DFT results

Al2O7Zr2 (space group C2/m) (under an applied pressure of 4 GPa) was studied in DFT-r2SCAN, where its longest distance from Al to its first shell of neighbours equals 1.818 Å and its change in volume equals -4.276 %.
Within MEAM (force field), MnNi3 (space group P4/mmm) ([001] axis strained uniaxially by -1.6%) is found to have a volume of 11.3 Å³/atom. Experimentally, unstrained MnNi3 (Pm-3m) has a volume of 11.60 Å³/atom (diffraction).
Within DFT-PBEsol, Cd3SSe3Zn (space group Pm) (biaxially strained by +2.4% in the (001) plane) is found to have a theoretical smallest direct gap of 0.358 eV.
RhCo (space group P-6m2) (-1% biaxial strain in the (0001) plane) was studied in DFT (LDA), where its density of states within about 0.2 eV of the Fermi level equals 1.557 states/eV per atom, its mean Fermi velocity equals 2.914 10⁵ m/s, its spin polarisation near the Fermi level equals 18.85 % and its largest spin moment on one atom equals 1.475 μB.
Within DFT-PBE, Al2NiRu (space group P4mm) is found to have a lattice constant a of 3.002 Å, a lattice constant c of 17.22 Å, a density of 6.859 g/cm³ and a mean distance to the nearest neighbour of 2.546 Å.
Within DFT (LDA), CeH6La (space group R-3m) is found to have a net moment of 0.13 μB/atom.
Within DFT-PBEsol, InGaSb2 (space group P3m1) (at 4.5 GPa) is found to have a change in volume of -7.781 %.
Within DFT-PBE, rutile GeO2 (space group P42/mnm) is found to have a density of 5.942 g/cm³, a mean distance to the nearest neighbour of 1.900 Å, a lattice constant a of 4.487 Å, a lattice constant c of 2.905 Å and a mean distance from the Ge site to its 6 nearest neighbours of 1.916 Å. Measurements on it find a density of 6.2777 g/cm³ (rutile, 298 K, X-ray density) and a = 4.395, c = 2.859 Å (rutile).
Within DFT-PBE, AuGe2Ru (space group Pmn21) is found to have a volume of 17.0 Å³/atom.
cubic CdCl3Cs was studied in DFT (LDA), where its theoretical smallest direct gap equals 2.339 eV. Experimentally, CdCl3Cs (P63/mmc) has an optical gap of 4.75 eV (optical absorption).
Mo2SSe3 (space group P3m1) was studied in r2SCAN+D3(BJ), where its density equals 6.448 g/cm³, its mean distance to the nearest neighbour equals 2.485 Å, its lattice constant a equals 3.267 Å, its lattice constant c equals 12.84 Å and its mean distance from the Mo site to its 6 nearest neighbours equals 2.494 Å.
Within WC, SiTi (space group I-4m2) (in the unit cell of SiSn) is found to have a theoretical band gap of 0.00 eV. When unstrained SiTi (Pnma) is measured, the band gap is 0 eV (metallic, no gap).
FeNbO6Sr2 (space group P4/mmm) was studied in DFT-HSE06, where its largest spin moment on one atom equals 4.242 μB.
Within LDA (VWN), HfTe2 (space group P-3m1) (under an applied pressure of 4 GPa) is found to have a density of states within about 0.2 eV of the Fermi level of 0.328 states/eV per atom and a mean Fermi velocity of 6.184 10⁵ m/s.
Within DFT-r2SCAN, Hf2N6TaZr3 (space group P3m1) (biaxially strained by -1.5% in the (0001) plane) is found to have a strain normal to the (0001) plane of 0.836 %.
Within SevenNet-l3i5 (machine-learned potential), MgPbSSe (space group P4/mmm) (remark: without LO-TO splitting) is found to have a top optical phonon of 186 cm-1.
Within DFT-r2SCAN, Al3P2Sb (space group P3m1) is found to have a volume of 23.3 Å³/atom.
MnO8SnTa2 (space group C2/m) (biaxially strained by +2.4% in the (100) plane) was studied in DFT-PBE, where its largest spin moment on one atom equals 4.832 μB, its energy relative to the unstrained cell equals 5.232 meV/atom and its mean in-plane stress, positive in tension equals 2.240 GPa.
Within HSE06@PBE, GeSi (space group I-4m2) ([110] axis strained uniaxially by +1%) is found to have a theoretical band gap of 0.97 eV. In experiments on Si0.5Ge0.5 (alloy, amorphous), the optical gap is 1.45 eV (film, hydrogenated a-Si,Ge:H, about 50 at.% Ge, glow discharge, Tauc plot).
C5HfSi4 (space group I-4) was studied in DFT-PBEsol, where its bulk modulus equals 202 GPa.
BiClO (space group Pnma) was studied in DFT (LDA), where its energy of formation equals -1.61 eV/atom. When BiClO (tetragonal, P4/nmm) is measured, the formation enthalpy is -366.9 kJ/mol (298 K).
Within DFT-PBEsol, NaPSn (space group P63mc) is found to have an elastic constant C33 of 44.29 GPa, an elastic constant C44 of 13.28 GPa, a Poisson's ratio (Hill average) of 0.246, a longitudinal speed of sound in a polycrystal of 3.994 km/s, a transverse speed of sound in a polycrystal of 2.317 km/s and an elastic Debye temperature of 261.4 K.
Within DFT-PBE, Ba2Hf2O5S (space group Pmmm) (under an applied pressure of 3 GPa) is found to have a lattice constant a of 4.147 Å, a lattice constant b of 4.728 Å, a lattice constant c of 8.337 Å, a density of 7.556 g/cm³, a mean distance to the nearest neighbour of 2.274 Å and a shortest distance from O to its first shell of neighbours of 2.051 Å.
NaCl-type SYb was studied in DFT-PBE (remark: doubtful), where its mean distance to the nearest neighbour equals 2.826 Å, its lattice constant a equals 5.651 Å and its mean distance from the S site to its 6 nearest neighbours equals 2.826 Å. Measurements on SYb (Fm-3m) find a = 5.677 Å.
Within DFT-PBEsol, GeSi2 (space group P-3m1) (biaxially strained by -2% in the (0001) plane) is found to have a strain normal to the (0001) plane of 0.886 %.
SSeW (space group P-3m1) (biaxially strained by +1.5% in the (0001) plane) was studied in PBE+D3(BJ), where its strain normal to the (0001) plane equals -0.515 %.
Within PW91, AlHf4N3 (space group P63/mmc) is found to have a density of states within about 0.4 eV of the Fermi level of 0.237 states/eV per atom.
Within DFT-PBEsol, Nb2Se6Zn (space group P42/mnm) is found to have a density of states within about 0.4 eV of the Fermi level of 0.492 states/eV per atom.
Within DFT-PBEsol, CdSSeZn (space group P3m1) (in the unit cell of HgZnSSe) is found to have a mean distance to the nearest neighbour of 2.449 Å and a mean distance from the Cd site to its 4 nearest neighbours of 2.536 Å.
Within DFT-PBEsol, PbSnSr (space group P63/mmc) is found to have an energy of formation of -0.43 eV/atom.
Within SevenNet-0 (machine-learned potential), Al2Ga4P3Sb3 (space group P-4m2) is found to have a lowest optical phonon at the zone centre (negative if imaginary) of 38.84 cm⁻¹.
Within DFT-PBEsol, SrNiO2 (space group Cmcm) (spins ferromagnetic) is found to have a net moment of 0.10 μB/atom.